[HSE06+D3] matlockite-type BaClF in P4/nmm, no. 129: isotropic shear modulus = 21.8 GPa, isotropic Young's modulus = 56.8 GPa, isotropic Poisson's ratio = 0.305, elastic constant C11 = 79.1 GPa, elastic constant C12 = 27.8 GPa, elastic constant C13 = 38.4 GPa; vs measured: C11 71.9 GPa (sound velocities), C12 28.2 GPa (sound velocities), C13 31.9 GPa (sound velocities)
[r²SCANh] Pb7Bi4Se13 in C2/m, no. 12: volume = 29.7 Å³/atom; vs measured: volume 28.80 Å³/atom (300 K, diffraction)